Computed values

At the r²SCAN level, SrAl2C2 (space group P-3m1) shows an E_f of -0.28 eV/atom. According to HSE, wurtzite aluminum phosphide (space group P63mc, no. 186) (at 1 GPa) has a theoretical energy gap of 2.70 eV. When AlP (F-43m) at ambient pressure is measured, the band gap is 2.45 eV (300 K). At the Stillinger-Weber (force field) level, Cd3Zn4Se7 (space group R3m) shows a V/N of 24.7 Å3/atom. According to r²SCAN, trigonal LiNaSe2Zn (space group P3m1, no. 156) has a volumetric mass density of 4.034 g/cm^3, an average nearest-neighbor distance of 2.559 Å, a lattice parameter along the a axis of 4.134 Å, a cell length c of 7.045 Å and a d_avg (Se site to first-shell neighbours) of 2.502 Å. According to GGA-PBEsol, anti-rutile dititanium nitride has a V/N of 12.0 Å3/atom. As measured, it has a volume of 12.37 Å³/atom (diffraction). At the r²SCAN level, Ta2V (space group P4/nmm) shows a lowest ω_opt(Γ) (< 0 if imaginary) of 53.44 cm^-1. According to evGW0@r²SCAN, triclinic Al2CdSeTe3 (space group P1, no. 1) has a theoretical energy gap of 2.95 eV. At the HSE level, Th3N4 (space group R-3m) shows a theoretical lowest direct bandgap of 2.841 eV. At the r²SCAN level, tetragonal ordered PbSi1.5Ge0.5C2 (space group I-4m2, no. 119) shows a V/N of 15.2 Å3/atom. At the r²SCAN+D3(BJ) level, orthorhombic AgHS (space group Aem2, no. 39) (remark: doubtful) shows a cell parameter along the b axis of 7.427 Å. At the HSE level, AuBGeO4 (space group I-4) shows a volumetric mass density of 6.733 g/cm^3, an average nearest-neighbor distance of 1.644 Å, a lattice parameter along the a axis of 4.881 Å, a cell length c of 7.131 Å and a ⟨dNN⟩ (Au site, 4-fold coordination) of 2.369 Å. At the r²SCAN+rVV10 level, Zr3IrNi2Zn3 (space group P-62m) shows a density of states within about 0.2 eV of the Fermi energy of 0.648 states/eV per atom. According to DD-RSH-CAM, tungstenite (tungsten disulfide) (space group P63/mmc, no. 194) (+1.5% biaxial strain in the (0001) plane) has a theoretical energy gap of 1.39 eV. Measurements on unstrained WS2 (2H, P63/mmc) find a band gap of 1.4 eV (bulk, indirect). According to r²SCAN, NbRu4Al3 (space group Pmmm) has an E_f of -0.70 eV/atom. At the GFN1-xTB (tight binding) level, monoclinic CGe5SiSn (space group Pm, no. 6) shows an incompressibility of 80 GPa. According to r²SCAN, rhombohedral ordered In0.4Al0.6N (space group R3m, no. 160) has a theoretical energy gap of 1.38 eV. At the GGA-PBEsol level, monoclinic InRb2SbTe4 (space group P2/m, no. 10) shows a lowest ω_opt(Γ) (< 0 if imaginary) of 32.43 cm^-1. According to DFT-LDA, monoclinic CO3Zr4 (space group P2/m, no. 10) (on the lattice of Zr4CN3) has a density of states within about 0.2 eV of the Fermi energy of 0.381 states/eV per atom. At the rev-vdW-DF2 level, hexagonal GeMn2 (space group P63/mmc, no. 194) (-1% biaxial strain in the (0001) plane) shows a theoretical energy gap of 0.00 eV. According to r²SCAN, trigonal ordered In0.875Al0.125N (space group P3m1, no. 156) has a V/N of 14.9 Å3/atom. At the PET-OMat-S (machine-learned potential) level, rhombohedral ordered SnS0.25Se0.25Te0.5 (space group R3m, no. 160) (+2.4% biaxial strain in the (11-20) plane) shows a V/N of 30.6 Å3/atom. At the GGA-PBEsol level, orthorhombic gallium(II) sulfide (space group Pnnm, no. 58) (-1% uniaxial strain along [100]) (remark: without LO-TO splitting) shows a top zone-centre optical mode of 389 cm^-1. In experiments on unstrained GaS (β, P63/mmc), the highest zone-centre phonon is 357.6 cm⁻¹ (298 K, A1g mode, Raman). At the GGA-PBEsol level, monoclinic KLaRbS3TeY (space group Pm, no. 6) shows a hole eff. mass (directional harmonic avg.) of 0.495 m₀, a shear modulus (VRH average) of 21.01 GPa, a modulus of elasticity (Hill average) of 52.86 GPa, a frequency of the highest optical mode at Γ in the computed cell of 244.1 cm^-1, a ΔE_mix vs. P2/m KRbLaYTe4 and P2/m KRbLaYS4 of 14.97 meV per atom and a Hill-averaged Poisson ratio of 0.258. At the GGA-PBEsol level, monoclinic Ga3P3S3Tl2 (space group Pm, no. 6) shows a V/N of 23.3 Å3/atom. At the r²SCAN level, monoclinic Ba2La2O5 (space group C2/m, no. 12) (on the lattice of Ba2Y2O5) (remark: without LO-TO splitting) shows a top zone-centre optical mode of 556 cm^-1. According to HSE, trigonal Al3NiRu2 (space group P-3m1, no. 164) (+1.5% biaxial strain in the (0001) plane) has a density of states within about 0.2 eV of the Fermi energy of 0.185 states/eV per atom, an E_strain of 7.650 meV per atom and a mean in-plane normal stress in the tension-positive convention of 6.352 GPa. According to GGA-PBEsol, monoclinic ordered Ba0.2Ca0.8Te (space group C2/m, no. 12) (-4.5% biaxial strain in the (001) plane) has a lowest ω_opt(Γ) (< 0 if imaginary) of 57.79 cm^-1, a mean electronic dielectric constant ε∞ of 7.207 and a directionally averaged long-wavelength refractive index of 2.684. According to MACE-MPA-0 (machine-learned potential), monoclinic Br2CdO2Sr2 (space group C2/m, no. 12) has an E_f of -2.20 eV/atom. At the GGA-PBEsol level, orthorhombic AlAs3GaIn2N (space group Pmm2, no. 25) shows a lowest ω_opt(Γ) (< 0 if imaginary) of 49.18 cm^-1. At the HSE03 level, tetragonal GeIrMn2 (space group P4/mmm, no. 123) shows a net magnetization of 1.96 μB per atom. According to AM05, tetragonal Mo2TaW5 (space group I4/mmm, no. 139) has a V/N of 15.8 Å3/atom. According to HSE, cubic IrMgRhSc (space group F-43m, no. 216) has a density of states within about 0.2 eV of the Fermi energy of 0.311 states/eV per atom, a ⟨vF⟩ of 9.930 10⁵ m/s, a shear modulus (VRH average) of 78.44 GPa, a modulus of elasticity (Hill average) of 201.4 GPa, a c11 of 252.2 GPa and a c12 of 106.6 GPa.